First-principles data

Formula; Space group; Case; Functional; Remark; Volume per atom [Å³/atom]; experiment
gold; Im-3m, cubic; -; r²SCAN; -; 17.8; Au (Fm-3m): volume 16.88 Å³/atom (293 K, diffraction)
C1 Hf4 N3; I4/mmm, tetragonal; at 8 GPa; r²SCAN; -; 11.4; -
Al4 Au1 Cu1; I422, tetragonal; -; PBEsol; -; 16.0; -
HfZrNb2N4; Pmm2; -; PBEsol; -; 11.0; -
Ag2 Au1 Bi2; Cmce, orthorhombic; at 2 GPa; PBEsol; -; 22.0; -
ordered InGa0.5Al0.5O3; Cm, monoclinic; -0.5% biaxial strain in the (100) plane; PBE; -; 12.1; -
ordered Rb0.5Na0.5BiO2; C2, monoclinic; -; PBE+D4; doubtful: it relaxed to a cell whose proportions differ from the given one's by over 8%; 19.7; -
Mg1 O2 Pb1; P4mm, tetragonal; -; LDA; -; 16.8; -
ordered Cd0.5Zn0.5Se0.5Te0.5; R3m, rhombohedral; -; Stillinger-Weber (force field); -; 28.1; -
ordered Hf0.5Zr0.25Ti0.25O2; I-42m, tetragonal; +1% uniaxial strain along [110]; PBEsol; -; 10.7; -
In2TeS; R-3m; -; PET-OMAD-S (machine-learned potential); -; 25.4; -
B6 N5 P1; Cm, monoclinic; +1% biaxial strain in the (010) plane; r2SCAN+D3(BJ)-ATM; -; 6.9; -
ordered Hf0.5Zr1.5CN; Cm, monoclinic; -1.5% biaxial strain in the (001) plane; PET-OMAD-S (machine-learned potential); -; 11.9; -
Ga3Al2As4P; R3m; -; GFN1-xTB (tight binding); -; 22.8; -
Mn1 N2 Na4 S1; P4/mmm, tetragonal; at 3 GPa; PBEsol; -; 14.4; -
Si2 Sn1; P-3m1, trigonal; -; GFN1-xTB (tight binding); -; 24.9; -
cubic Laves phase LuAl2; -; -; r²SCAN; -; 19.1; -
Al1 Ga5 Sb6; P31m, trigonal; -; LDA; -; 27.9; -
Al1 O6 Sc1 Y2; P-6m2, hexagonal; at 3 GPa; PBE; -; 12.7; -
Cd2 S2 Se1 Zn1; Imm2, orthorhombic; +2% uniaxial strain along [100]; PET-OMat-S (machine-learned potential); -; 25.4; -
Al1 B3 N3 P1; Pmm2, orthorhombic; at 4.5 GPa; PBE+D3(BJ); -; 10.4; -
CuAl3; R-3m; +1% biaxial strain in the (11-20) plane; EAM (force field); -; 14.5; -
ordered PbS0.5Te0.5; C2, monoclinic; -; PBEsol; -; 29.5; -
PbFeO2; P4/mmm; -; PBEsol; -; 13.7; -